| Crystal | Space group | experiment | Method | Result |
|---|---|---|---|---|
| AlIn3P4 | P-43m | - | GGA-PBE | a-axis lattice constant 5.839 angstrom |
| trigonal SrAl₂Si₂ | P3̄m1, no. 164 | a = 4.183, c = 7.41 Å (single crystal, 90 K, single-crystal diffraction) | r²SCAN | a-axis lattice constant 4.189 angstrom; unit cell dimension c 7.437 angstrom |